Computed values

| Crystal | Space group | Case | Functional | Calculated electronic band gap [eV] | lab value |
|---|---|---|---|---|---|
| orthorhombic Ba2In2O5 (barium indate) | #46 | -0.5% biaxial strain in the (001) plane | HSE06 | 2.2 | Ba2In2O5 (Ima2): optical gap = 2.94 eV (at an unstated temperature, by diffuse reflectance spectroscopy, on a polycrystal) |
| trigonal GaIn3N3As | #156 | - | MS2 | 0.0 | - |
| Hg5ZnSe3Te3 | P3m1 | - | HSE06 | 0.0 | - |
| orthorhombic Hg3ZnS2Se2 | #35 | -2% uniaxial strain along [100] | HSE06 | 0.6 | - |
| trigonal RhC6N6H3 | #162 | - | HSE06 | 7.1 | - |
| orthorhombic HfZr7N8O4 | #44 | - | mTASK | 2.6 | - |
| hexagonal Y3RhAgPdGa3 | #174 | +0.75% uniaxial strain along [11-20] | HSE06 | 0.0 | - |
| monoclinic In2AlTeSe2 | #8 | - | DD-RSH-CAM | 1.8 | - |
| orthorhombic Ga2AlN3 | #21 | - | DD-PBE0 | 4.0 | Ga2AlN3 (alloy, P63mc): band gap = 4.09 eV (film, photoluminescence peak) |
| tetragonal SiS2 (silicon disulfide) | #137 | on the lattice of GeS2 | HSE06+D3(BJ) | 2.6 | - |
| C23H11F5Te2S2 | P-1 | - | HSE06+D3(BJ) | 2.3 | - |
| tetragonal Sc4RuCo | #97 | at 8 GPa | r2SCAN+SOC | 0.0 | - |
| tetragonal AgBGeO4 | #82 | - | SCAN | 2.2 | - |
| SrCaSn2O6 | Pmn21 | - | HSE06 | 3.8 | - |
| KTiTe2 | R3m | - | TPSS | 0.0 | - |
| C4H10N2O4 | P21/c | - | HSE06+D3(BJ) | 4.6 | - |
| triclinic Mg4TeSeS10 | #2 | at 2 GPa | HSE06 | 0.0 | - |
| tetragonal Cs2FeBrF6 | #139 | spins alternating (101) planes | PBEsol+SOC | 0.7 | - |
| hexagonal TaW4ZrN6 | #187 | on the lattice of TaW4MoN6 | PBEsol | 0.0 | - |
| β-tin monosulfide | #63 | +1% biaxial strain in the (010) plane | mBJ | 0.9 | unstrained SnS (orthorhombic): band gap = 1.09 eV (indirect, bulk) |
| Sn3Ge12Si | R3m | +1.6% biaxial strain in the (0001) plane | r2SCAN+rVV10 | 0.0 | - |
| InB3N4 | Cm | - | LDA | 0.2 | - |
| Ta7V | Pmmm | - | mBEEF | 0.0 | - |
| orthorhombic AgAu2Al3In | #38 | - | HSE06 | 0.0 | - |
| tetragonal RuNiSi | #129 | - | TPSS | 0.0 | - |
| triclinic C22H24S2 | #2 | at 3 GPa | GW (G0W0@r2SCAN) | 4.0 | - |
| hexagonal GeC (germanium carbide) | #187 | - | PBEsol | 0.0 | - |
| Bi2Te2ICl | P3m1 | - | DD-RSH-CAM | 1.5 | - |
| trigonal ordered In0.5Ga0.5Te | #156 | - | HSEsol | 0.9 | - |
| HgF | I4/mmm | at 1 GPa | GW (G0W0@r2SCAN) | 3.3 | - |
| hexagonal Sc5Pb3 | #193 | - | r2SCAN | 0.0 | - |
| orthorhombic AgAuIn2S4 | #17 | - | PBEsol | 0.0 | - |